First-principles data

orthorhombic Ca4Ag3AuSb4 [#44] was studied in GGA-PBEsol, where its density of states within about 0.4 eV of the Fermi level equals 0.114 states/eV per atom.
Within GGA-PBEsol, Ti3Zn2Ga [P-3m1] (on the lattice of Sc3Zn2Ga) is found to have a density of states within about 0.2 eV of the Fermi level of 1.074 states/eV per atom, a Drude plasma energy (mean over directions) of 2.486 eV, a Drude plasma energy (in the basal plane) of 2.470 eV, a Drude plasma energy (along c) of 2.516 eV, a resistivity times mean free path, ρλ (mean over directions) of 16.55 10⁻¹⁶ Ω m² and a resistivity times mean free path, ρλ (in the basal plane) of 16.66 10⁻¹⁶ Ω m².
monoclinic ordered MgBr0.5I1.5 [#6] (+3% uniaxial strain parallel to [010]) was studied in HSE06+BSE, where its refractive index at 589 nm with excitons equals 2.209.
Within DFT-LDA, enargite-type Cu3PS4 (-1.5% (010) biaxial strain) is found to have a volume of 16 Å³/atom. In experiments on unstrained Cu3PS4 (Pmn21), the volume is 17.52 Å³/atom (diffraction).